1. CmCo2 (space group Fd-3m): optPBE-vdW (remark: not the ground state) D(E) averaged from about 0.2 eV below to about 0.2 eV above E$_F$ 1.273 states/eV per atom, spin polarization near E$_F$ -29.54 %, maximum atom-resolved spin moment 6.456 μ_B
2. Cu$_2$ZnHfS$_2$Te$_2$ (space group #42), at 4 GPa: AM05 theoretical energy band gap 0.6 eV
3. Zr$_6$ZnAg (space group #200): PBEsol heat of formation -0.1 eV atom⁻¹
4. Ti$_3$TeSe$_5$ (space group #157): r2SCAN+D3(BJ) lowest zone-centre optic mode frequency (negative when imaginary) 95.04 cm⁻¹
5. Ir$_2$CuAl (space group #99): PET-MAD-S 1.6 (machine-learned potential) V/N 13 Å³/atom
6. Rh$_2$ZnGe (space group #225): MACE-MPA-0 (machine-learned potential) V/N 14 Å³/atom
7. Ag$_2$Sb (space group #225): r2SCAN ρ 8.044 g/cc, average nearest-neighbour interatomic distance 2.828 Å, cell length a 6.532 Å, average of the 4 shortest interatomic distances from the Ag site 2.828 Å
8. Sn$_3$GeS$_8$ (space group #5): WC (remark: doubtful: it includes the strain energy of another functional's geometry) heat of formation -0.3 eV atom⁻¹
9. Bi$_2$GeO$_5$ (space group #36): r2SCAN+rVV10 V/N 14 Å³/atom; vs experimental value: volume = 14.46 Å³/atom (diffraction)
10. ZrMo (space group #129): r2SCAN (remark: doubtful) ⟨v$_F$⟩ 3.709 10⁵ m/s
11. Cu$_4$Zr$_2$Se$_3$S$_3$ (space group #8), -4.5% biaxial strain in the (001) plane: HSE06 theoretical E$_g$^dir 1.012 eV
12. Li$_2$Cu (space group #123): HSE06 D(E) averaged from about 0.2 eV below to about 0.2 eV above E$_F$ 0.280 states/eV per atom
13. PtMo2S3Se3 (space group P3m1): r2SCAN+rVV10 D(E) averaged from about 0.2 eV below to about 0.2 eV above E$_F$ 0.248 states/eV per atom
14. Ti$_5$C$_2$N$_3$ (space group #187): HSE06 heat of formation -1.0 eV atom⁻¹
15. GeS$_2$ (germanium(IV) sulfide) (space group #58): MACE-MPA-0 (machine-learned potential) V/N 22 Å³/atom; vs experimental value: GeS2 (I-42d): volume = 22.88 Å³/atom (diffraction)
16. NaInH$_4$ (space group #63): optB88-vdW hole eff. mass (directional harmonic avg.) 1.009 m_0
17. Cu$_2$ZnSiSSe$_3$ (space group #8): PBEsol V/N 20 Å³/atom
18. ZrMo$_2$VSi$_4$ (space group #25): PBEsol D(E) averaged from about 0.2 eV below to about 0.2 eV above E$_F$ 0.604 states/eV per atom, Hill shear modulus 58.73 GPa, Young's modulus (Voigt–Reuss–Hill average) 158.6 GPa, ν$_{VRH}$ 0.350, aggregate compressional wave velocity V$_P$ 6.375 km/s, v$_t$ (polycrystal) 3.061 km/s
19. AuAgCu$_2$ (space group #139): PET-MAD-S 1.6 (machine-learned potential) bulk modulus B$_0$ 124 GPa
20. brownmillerite Sr$_2$In$_2$O$_5$ (space group #46), +1.2% biaxial strain in the (100) plane: r2SCAN lowest zone-centre optic mode frequency (negative when imaginary) 80.44 cm⁻¹, ⟨ε$_∞$⟩ 3.873, polarization-averaged long-wavelength refractive index 1.968
21. NbRh$_2$Pd (space group #123): HSE06 (remark: without LO-TO splitting) highest Γ-point phonon frequency 226 cm⁻¹
22. Ti$_2$Co (space group #139): HSE06 magnetic moment per atom 0.2 μ_B/atom
23. InYTe$_2$ (space group #160): MACE-MPA-0 (machine-learned potential) heat of formation -1.0 eV atom⁻¹
24. LuTaSe$_4$ (space group #13), -3% uniaxial strain along [010]: mBJ theoretical E$_g$^dir 1.170 eV
25. Nb$_4$AuGaC$_2$ (space group #187): LDA (remark: doubtful: it includes the strain energy of another functional's geometry) heat of formation -0.5 eV atom⁻¹
26. MgHg$_4$Se$_4$Te (space group #119): HSE06 theoretical energy band gap 0.2 eV
27. PtPd$_2$ (space group #164): HSE12s lowest zone-centre optic mode frequency (negative when imaginary) 67.16 cm⁻¹
28. AlSb (space group F-43m), at 1 GPa: HSE06 theoretical E$_g$^dir 2.417 eV; vs experimental value: AlSb (F-43m) at ambient pressure: smallest direct gap = 2.22 eV (300 K, optical)
29. TlLaTe$_2$ (space group #160): r2SCAN ρ 6.398 g/cc, average nearest-neighbour interatomic distance 3.302 Å, cell length a 4.649 Å, lattice parameter c 24.90 Å, average of the 6 shortest interatomic distances from the Tl site 3.555 Å
30. InGa$_3$Al$_4$N$_8$ (space group #156): PET-MAD-S 1.6 (machine-learned potential) mean phonon thermal conductivity κ$_{ph}$ at a temperature of 300 K 95.72 W m⁻¹ K⁻¹, lattice thermal conductivity perpendicular to the c axis at 300 K 122.3 W m⁻¹ K⁻¹, lattice contribution to the c-axis thermal conductivity at 300 K 42.66 W m⁻¹ K⁻¹, average lattice thermal conductivity of the isotopically pure crystal at 300 K 99.96 W m⁻¹ K⁻¹
31. FrLuSe$_2$ (space group #166): HSE06 theoretical E$_g$^dir 2.766 eV
32. Ti$_6$HfNb$_2$In$_3$ (space group #65): WC D(E) averaged from about 0.4 eV below to about 0.4 eV above E$_F$ 1.208 states/eV per atom